Calculated properties

[HSE06@PBE] gallium aluminum antimonide GaAl2Sb3, (11-20) slab, about 9 Å thick ({110} on the underlying cubic axes): computed band gap = 1.19 eV
[DFT-PBEsol] Ti-W compound TiW3 [Cmmm], (010) surface plane, 4.5 Å film: computed band gap = 0.00 eV
[optB88-vdW] Ba2GeSi3 [Imm2]: computed band gap = 0.00 eV
[DFT-PBE] chalcopyrite GeMgP2: computed band gap = 1.49 eV; vs lab value: GeMgP2 (sphalerite, F-43m): band gap = 2.0 eV
[DFT-PBE] Al2As4Ga2InP [Cm]: computed band gap = 0.69 eV
[PBE0@PBE] MoSeTe [P-3m1]: computed band gap = 1.39 eV
[GLLB-SC] wurtzite BN: computed band gap = 7.71 eV; vs lab value: BN (phase not stated): band gap = 6.4 eV (300 K, indirect)
[PBE0] indium gallium magnesium oxide InGaMgO4 [R3m]: computed band gap = 4.42 eV
[DFT-PBE] K, (111) slab, about 12 Å thick, with In for the outermost K: computed band gap = 0.00 eV
[DFT-PBE] B2NP(11-20) surface [R3m], 5.8 Å film: computed band gap = 1.17 eV
[HSE06@PBE] indium gallium aluminum phosphide InGaAlP3 [Imm2], (010) surface plane, 4.0 Å film: computed band gap = 2.52 eV
[r2SCAN+rVV10] Nb3Au [Pm-3n]: computed band gap = 0.00 eV; vs lab value: band gap = 0 eV (a metal, no gap)
[rev-vdW-DF2] lead bromide PbBr2 [Pnma]: computed band gap = 2.40 eV
[DFT-r2SCAN] Bi2OSe2 [P4/nmm]: computed band gap = 1.00 eV
[vdW-DF] CaF2-type CoSi2(111) surface, 9.3 Å film: computed band gap = 0.00 eV
[DFT-PBE] europium manganese oxide EuMnO2 [R-3m], (11-20) surface plane, 3.4 Å film (remark: not the ground state): computed band gap = 0.00 eV
[DFT-r2SCAN] potassium thallium oxide KTlO [C2/m]: computed band gap = 1.50 eV
[r2SCAN+rVV10] nadorite (ClO2PbSb), (100) surface plane, 11.4 Å film: computed band gap = 2.18 eV
[PW91] rock-salt RbH [Fm-3m]: computed band gap = 2.92 eV; vs lab value: band gap = 4.91 eV (powder, optical transmission)
[DFT (LDA)] hexagonal graphite (C), 2D form, 3 layers: computed band gap = 0.00 eV; vs lab value: C (P63/mmc): band gap = 0.0 eV (film, 1 layer, electrical transport in field-effect transistors)
[DFT (LDA)] gallium indium oxide GaInO3 [R-3], (0001) surface plane, 18.8 Å film: computed band gap = 1.73 eV; vs lab value: bulk GaInO3 (β-Ga2O3 type, C2/m): band gap = 3.3 eV (approximate)
[HSE06@PBE] Ge3O8Sn [C2]: computed band gap = 4.71 eV
[MS2] AsKO3Zn4 [P-6m2]: computed band gap = 0.00 eV
[rev-vdW-DF2] niobium nitride Nb2N3 [P-3m1]: computed band gap = 0.00 eV
[PBE0@PBE] calcium magnesium fluoride Ca3MgF8 [Pm-3m]: computed band gap = 9.37 eV
[DFT-PBEsol] Bi2SSeTe, sheet: computed band gap = 1.00 eV
[HSE06@PBE] Al2MgN8Si3Zn2 [Pm]: computed band gap = 3.61 eV
[DFT (LDA)] Br3Cd3Cl5Hg [Cm], 2D form, 2 layers: computed band gap = 2.43 eV
[DFT-PBEsol] CdHgTe2 [P3m1], (11-20) surface, 4.6 Å film: computed band gap = 1.93 eV
[DFT-HSE06] 3R-WS2 [R3m], sheet, 5 layers: computed band gap = 1.54 eV; vs lab value: WS2 (R3m): optical gap = 2.12 eV (nanostructure, 1 layer, 12 K, reflection contrast)
[DFT-PBEsol] ZrTiSi4 [Amm2]: computed band gap = 0.00 eV
[DFT (LDA)] MgSn3O4 [Amm2]: computed band gap = 0.83 eV